Simulation summary

Task: estimate the LDA result for Cd2 Ge3 Mg1 O6 (P4mm) (external pressure of 3 GPa) (remark: doubtful).
Answer: hole conductivity effective mass (directional harmonic mean) 1.079 m0

Task: estimate the SCAN result for Mo1 N2 Zr1 (P3m1) (lattice parameters set to TiMoN₂ values).
Answer: calculated VBM–CBM gap 0.00 eV

Q: What does PBE give for rock-salt VN (Fm3̄m)?
A: The C44 is 123.9 GPa, the isotropic Poisson ratio (VRH) is 0.285, the isotropic aggregate V_P is 9.238 km/s, the transverse acoustic velocity v_T in polycrystalline form is 5.062 km/s and the Debye characteristic temperature from elastic data is 815.5 K.
In the lab, VN (Fm-3m) shows a Debye temperature of 420 K (B1, calorimetric, computed per mole of metal atoms, not per mole of all atoms, low-temperature specific heat). In the lab, VN (Fm-3m) shows a Poisson's ratio of 0.256 (film, VRH average of measured elastic constants). In the lab, VN (cubic, Fm-3m) shows a C44 of 138 GPa (epitaxial single-crystal film on MgO(001), 1.2 um thick, SAW velocity directional variation).

Q: What does PBEsol give for ordered CuIn₀.₅Al₀.₅O₂ (P2/m)?
A: The electron effective mass is 0.57 m0.